α-CuNaPO<sub>4</sub> by r2SCAN -> volume 11.9 Å³ per atom [measured: CuNaPO4 (P21/c): volume = 10.92 Å³/atom (297 K, diffraction)]
ErCs<sub>3</sub>F<sub>6</sub> [C2/m] by HSE06 (remark: 4f levels left out) -> calculated least direct gap 8.27 eV
SnCuRhHf [F-43m] by r2SCAN -> states at the Fermi level 0.24 per eV per atom
beta-calcium pentafluoroaluminate by r2SCAN -> mean Bader charge (Ca) 1.71 e, mean Bader charge (Al) 2.64 e, mean Bader charge (F) -0.87 e